Simulation summary

ordered Hf0.5Zr0.5N (No. 123) (+0.8% biaxial strain in the (001) plane) was studied in r²SCAN (remark: without LO-TO splitting), where its maximum zone-center phonon frequency (no LO-TO splitting) equals 524 cm-1.
Within GGA-PBE, cubic perovskite CsCaBr3 is found to have a hole eff. mass (directional harmonic avg.) of 1.444 m_0.
Within GGA-PBEsol, layered hexagonal AlN (P63/mmc) (-1.2% uniaxial strain along [0001]) is found to have a computed band gap of 3.3 eV. Experimentally, unstrained AlN (phase not stated) has a band gap of 6.28 eV (5 K, direct, optical absorption).
Within MS2, a two-dimensional structure of Mo1 S2 Se2 W1 is found to have an EA of 4.0 eV.
Bi1 O3 Sc1 (No. 161) was studied in GGA-PBE, where its mean atomic volume equals 14 A^3/atom. When Bi1 O3 Sc1 (C2) is measured, the volume is 13.73 Å³/atom (diffraction).
Ca5CdO6 (Cm) was studied in GGA-PBEsol, where its a-axis lattice constant equals 11.66 Å, its unit-cell parameter b equals 3.944 Å, its lattice parameter c equals 8.286 Å, its volumetric mass density equals 3.562 g cm⁻³, its mean nearest-neighbour distance equals 2.265 Å and its angle between the a and c axes of the conventional cell equals 90.93 degrees.
A sheet of MgCl2 was studied in HSE06@PBE, where its computed band gap equals 7.5 eV.
Ca1 O8 Pt3 Sr1 (No. 160) was studied in GGA-PBEsol, where its mean atomic volume equals 14 A^3/atom.
K1 Li1 Te1 (No. 129) (+3% biaxial strain in the (001) plane, other dimensions held) was studied in LDA, where its computed band gap equals 2.4 eV.
Within PBE+D3(BJ), In2 Sb2 Se3 Te3 (No. 6) is found to have an In-site bond distance averaged over the first neighbor shell of 2.804 Å.
Within GGA-PBEsol, InAlSb2 (R3m) (+6.75% shear strain between [1-100] and [0001]) is found to have a computed band gap of 0.4 eV.
Hf3 N8 Si3 (No. 146) was studied in LDA, where its volumetric mass density equals 7.716 g cm⁻³, its mean nearest-neighbour distance equals 1.796 Å, its a-axis lattice constant equals 9.073 Å, its lattice parameter c equals 6.628 Å and its mean Hf-site bond distance (CN = 4) equals 2.071 Å.
Ge2 Pb1 Ti1 (No. 25) (on the lattice of PbSiGe2) was studied in AM05, where its density of states within about 0.2 eV of the Fermi energy equals 0.594 states/eV per atom and its ⟨v_F⟩ equals 2.537 10⁵ m/s.
Within r²SCAN, SnSi3C4 (P-43m) (-0.8% uniaxial strain along [111]) (remark: without LO-TO splitting) is found to have a maximum zone-center phonon frequency (no LO-TO splitting) of 813 cm-1.
Ru (Fm-3m) was studied in GFN1-xTB (tight binding), where its polycrystalline longitudinal elastic wave velocity v_l equals 5.894 km/s, its polycrystalline transverse sound velocity equals 3.555 km/s and its Debye characteristic temperature from elastic data equals 484.9 K. Measurements on Ru (P63/mmc) find a longitudinal speed of sound of 6530 m/s. Measurements on Ru (hcp, P63/mmc) find a transverse speed of sound of 3740 m/s. Measurements on Ru (hexagonal, P63/mmc) find a Debye temperature of 600 K.
Within r²SCAN, ordered Hf0.5Ti0.5Se2 (No. 65) (+4.5% uniaxial strain along [100]) is found to have an a-axis lattice constant of 9.231 Å, a unit-cell parameter b of 8.958 Å, a lattice parameter c of 3.647 Å, a volumetric mass density of 5.972 g cm⁻³, a mean nearest-neighbour distance of 2.561 Å and a d_min(Hf–first shell) of 2.582 Å.